LaIrCl in P4/nmm, #129; r2SCAN+rVV10; mass per unit volume: 8.91 g/cm^3; decomposition energy ΔE<sub>d</sub> (compound minus competing phases): 175 meV atom⁻¹; atomization energy per atom: 5.92 eV/atom; density of states at the Fermi energy: 0.42 per eV per atom
AgSbS2 in R-3m; r2SCAN meta-GGA; atomic volume: 21 Å3/atom; vs measured: AgSbS2 (C2/c): volume 23.17 Å³/atom (diffraction)
Co<sub>3</sub>Rh<sub>5</sub> in Amm2, #38, double counting: fixed, bands: r2scan, kelvin: 600; r2SCAN+DMFT at 600 K with a fixed double counting; magnetic-ion character at the poorer band edge in DMFT, set to 0 if gapless or if a wide band determines the gap: 0.00 %
Sr<sub>4</sub>SiSe<sub>2</sub> in C2/m, #12, NM calculation; r2SCAN meta-GGA; formation energy from the elements: -1.4 eV/atom
Zn<sub>3</sub>WO<sub>5</sub> in P3, #143; r2SCAN meta-GGA; mass per unit volume: 7.44 g/cm^3; decomposition energy ΔE<sub>d</sub> (compound minus competing phases): 112 meV atom⁻¹; atomization energy per atom: 4.65 eV/atom
SrFeO(BO<sub>3</sub>) in Pnma, #62; r2SCAN+U+rVV10; net magnetic moment μ: 0.0 μ_B/atom
Fe<sub>8</sub>O<sub>9</sub>(OH)<sub>6</sub> in Pm, #6; r2SCAN+U+rVV10; formation energy from the elements: -1.5 eV/atom
Mg<sub>5</sub>Ni<sub>2</sub>O<sub>8</sub> in P-3m1, #164; r2SCAN meta-GGA; modulus of rigidity: 67 GPa; Young's modulus: 165 GPa